According to Stillinger-Weber (force field), Cd4Zn2Te5S (space group P1, triclinic) has a compression modulus of 51 GPa. At the r²SCAN+D3(BJ)+SOC level, the (11-20) facet of Ba2N (dibarium nitride) (space group R-3m, rhombohedral) (10.1 Å film) (remark: doubtful: it includes the strain energy of another functional's geometry) shows a surface energy per unit area of 0.42 J/m2. Experiment gives NaCuO2 (C2/m) a volume of 11.45 Å³/atom (diffraction). At the r²SCAN+D3(BJ)-ATM level, NaCuO2 (sodium cuprate(III)) (space group C2/m, monoclinic) shows a volume of 11.2 Å³ per atom. According to PBE+D3(BJ), the point defect Bi_Pt (next to 1 S, 3 Se and 2 Te) in Pt5S5Se3Te2 (space group Cm, monoclinic) (20% Bi) has a lattice constant a of 22.80 Å, a b-axis length of 3.687 Å, a c of 8.474 Å, an average bond length at the dopant site (6 nearest neighbors) of 2.934 Å and a ΔV_atom/V_atom of 10.55 %. When BN (hexagonal (layered), P63/mmc) is measured, the smallest direct gap is 6.42 eV (film, 300 K, photocurrent excitation spectroscopy). According to HSE06, a two-dimensional (2D) nanosheet of BN (boron nitride) (space group P-6m2, hexagonal) (3 layers) has a theoretical minimum direct band gap of 5.926 eV. According to PBE, Si substituting for As in KCu4As2 (space group R-3m) (1 in 8) has an electronic DOS in a window of about ±0.4 eV centered on the Fermi energy of 0.302 states/eV per atom. According to r2SCAN, the point defect I_S in a sheet of MoS2 (moly disulfide) (4.17% I) (remark: doubtful) has a vacuum work function of 4.52 eV. At the AM05 level, Cd2ZnTe3 (space group P3m1, trigonal) shows a theoretical E_gap of 0.66 eV. According to SevenNet-l3i5 (machine-learned potential), the (010) facet of Sr3As4 (space group Fdd2, orthorhombic) (13.3 Å film) has a surface energy per unit area of 0.43 J/m2. At the PBEsol level, the point defect V_Al^0 in AlIn3P2As2 (space group Pm, monoclinic) (32-atom cell) shows an average outward breathing displacement of the defect's nearest neighbours of -0.192 Å and a maximum host-atom displacement of 0.390 Å. According to r2SCAN, the (110) facet of Pb2SSe (space group P4/mmm, tetragonal) (12.0 Å film) has an ionization potential (IP) of 4.50 eV. According to PW91, the (101) facet of CuO (copper monoxide) (space group P42/mmc, tetragonal) (10.3 Å film) has an electronic DOS in a window of about ±0.2 eV centered on the Fermi energy of 0.609 states/eV per atom. At the mBJ level, a neutral Sn vacancy in GeSiCSn (space group Pmn21) (32-atom cell) (remark: doubtful: the moment doesn't fit the electron count, so bands are partly filled on this k-mesh) shows a total magnetization of the cell of 0.518 μB and a largest local magnetic moment (spin contribution) of 0.202 μB. At the HSE06@PBE level, the (100) facet of Ga3Al2As5 (space group Imm2, orthorhombic) (6.1 Å film) shows a CBM depth below vacuum of 4.63 eV. Experiment gives bulk Ni3Al (Cu3Au type, Pm-3m) a band gap of 0 eV (a metal, no gap). At the optB88-vdW level, the (111) surface of γ′-Ni3Al (space group Pm-3m) (8.1 Å film) shows a theoretical E_gap of 0.00 eV. At the PBE+D3(BJ) level, a two-dimensional (2D) nanosheet of VSnSe4 (space group P2/m, monoclinic) (2 layers) shows an average nearest-neighbor distance of 2.531 Å, a height difference Δz between the highest and lowest atoms of 8.979 Å and a mean interlayer distance of 5.823 Å. At the SCAN level, the point defect Zr_Al in In3AlO6 (space group R3, rhombohedral) (1 in 4) (remark: doubtful: it includes the strain energy of another functional's geometry) shows an energy of substitution of -0.27 eV. According to PBEsol, Si3GeO8 (space group C2/m, monoclinic) has a ΔH_f of -2.52 eV per atom. At the LDA level, B4P3N (space group Cm, monoclinic) shows a volume of 9.9 Å³ per atom. According to PBE, In2AlGaO6 (space group Pm) has a compression modulus of 175 GPa. At the PBE level, the (001) surface of AuGa (space group Pnma) (12.9 Å film) shows an electronic DOS in a window of about ±0.2 eV centered on the Fermi energy of 0.334 states/eV per atom. According to PBE, the (110) facet of TiAuAg2 (space group P4/mmm, tetragonal) (4.8 Å film) (remark: doubtful: it includes the strain energy of another functional's geometry) has a surface energy per unit area of 1.03 J/m2. According to PBEsol, the point defect P_O in anatase-type tin(IV) oxide (1 in 20) has a total magnetization of the cell of 1 μB and a largest local magnetic moment (spin contribution) of 0.444 μB. According to PBE, the (11-20) facet of Ga2NAs (space group P3m1, trigonal) (5.4 Å film) has a surface energy per unit area of 0.29 J/m2. At the PBE+D3(BJ) level, a two-dimensional (2D) nanosheet of 3R-tantalum disulphide (3 layers) shows a cleavage energy E_cl of 0.57 J/m2. According to PET-MAD-S 1.6 (machine-learned potential), Si8GeC7 (space group Pm, monoclinic) has a ΔH_f of 0.39 eV per atom. At the PBE level, the point defect Zn_Au in AuAg (space group R-3m, rhombohedral) (25% Zn) shows an electronic DOS in a window of about ±0.4 eV centered on the Fermi energy of 0.295 states/eV per atom. According to PBE, the point defect Al_Li^0 in β-lithium alanate (60-atom cell) has a theoretical maximum bandgap in the neighbourhood of the Fermi energy of 2.384 eV and a theoretical highest occupied to lowest unoccupied eigenvalue gap of 1.090 eV. According to PBE, the (100) facet of CuAlH4 (space group Cmmm, orthorhombic) (11.8 Å film) has an electronic DOS in a window of about ±0.2 eV centered on the Fermi energy of 0.062 states/eV per atom. According to PBE, Y2Sc4In2CN7 (space group Cm, monoclinic) (close pair) (remark: doubtful: the moment doesn't fit the electron count, so bands are partly filled on this k-mesh) has a total magnetization of the cell of 1.113 μB and a largest local magnetic moment (spin contribution) of 0.339 μB. At the PET-OMAD-S (machine-learned potential) level, the (100) facet of Ga6P3Sb2As (space group C2, monoclinic) (18.4 Å film) shows a surface energy per unit area of 0.59 J/m2. In the lab, SiO2 (amorphous) shows a band gap of 8.9 eV (approximate). According to HSE06@PBE, orthorhombic tridymite (silicon(IV) oxide) (space group C2221, orthorhombic) has a theoretical E_gap of 7.27 eV.